Simulation summary

crystal	space group	system	functional	remark	result	observed
alabandite (MnS)	-	-	hybrid DFT (HSE06)	not the ground state	largest on-site spin moment 4.525 Bohr magnetons	ordered moment 5 μB (α, for Mn, low temperature, neutron diffraction)
CaCuOS	Pmmm	at 15 GPa	DFT-PBE	doubtful	average DOS within approximately ±0.2 eV of the Fermi level 0.254 states/eV per atom	-
monoclinic Ga2AlPAs2	Cm, No. 8	-	HSE06@PBE	-	theoretical lowest direct band-gap energy E_dir 2.137 eV	-
tetragonal ZrNbN2	P4/mmm, No. 123	+1.2% (001) biaxial strain	DFT-PBE	-	a-axis length 3.225 angstrom; lattice parameter c 4.481 angstrom; density 7.557 g/cc; average nearest-neighbour interatomic distance 2.241 angstrom; shortest N–X distance (X in the first shell) 2.241 angstrom; maximum first-shell bond length around nitrogen 2.281 angstrom	-
orthorhombic Sr2BiTaO6	Amm2, No. 38	-2% (010) biaxial strain	WC	-	volume 16.4 A^3/atom	-
monoclinic Na2CaSnO4	C2/m, No. 12	-	DFT-PBEsol	-	volume 12.8 A^3/atom	-
orthorhombic Se	Pbam, No. 55	-	optB86b-vdW	-	volume 24.2 A^3/atom	Se (P21/c): volume 30.13 Å³/atom (diffraction)
trigonal RuCrN2	P3m1, No. 156	-	DFT-PBE	doubtful	mean carrier speed at the Fermi energy 2.414 10⁵ m/s	-
trigonal Ag2In2Bi	P3m1, No. 156	-	DFT-PBEsol	-	theoretical E_gap 0.00 eV	-
trigonal W3SnS5Se3	P3m1, No. 156	-	DFT (LDA)	-	average DOS within approximately ±0.4 eV of the Fermi level 0.174 states/eV per atom	-
trigonal CaCd2Sb2	P-3m1, No. 164	-	PET-OMat-S (machine-learned potential)	without LO-TO splitting	highest optical phonon frequency at Γ 156 cm⁻¹	-
hexagonal YSc	P-6m2, No. 187	uniaxially strained by +1.5% along [0001]	DFT-PBEsol	-	a-axis length 3.435 angstrom; lattice parameter c 5.397 angstrom; density 4.029 g/cc; average nearest-neighbour interatomic distance 3.349 angstrom; shortest Sc–X distance (X in the first shell) 3.349 angstrom; maximum first-shell bond length around scandium 3.435 angstrom	-
orthorhombic MgGeAs2	Pna2_1, No. 33	-	PET-OMat-S (machine-learned potential)	-	Hill shear modulus 25.25 GPa; aggregate Young's modulus Y (VRH) 64.94 GPa; Hill-averaged Poisson ratio 0.286; longitudinal wave velocity of the polycrystalline aggregate 4.592 km/s; transverse sound velocity vt of the polycrystalline aggregate 2.514 km/s; ΘD (elastic) 283.0 K	-
SnGe4SeTe4	Cm	-	r2SCAN+rVV10	-	shortest Ge–X distance (X in the first shell) 2.815 angstrom; maximum first-shell bond length around germanium 3.147 angstrom	-
Zr2TiS3Se3	-	freestanding sheet	GFN1-xTB (tight binding)	-	theoretical E_gap 0.37 eV	-
cubic Co3O4	-	+0.8% (111) biaxial strain	DFT-PBEsol	-	net magnetization 0.00 μ_B/atom	-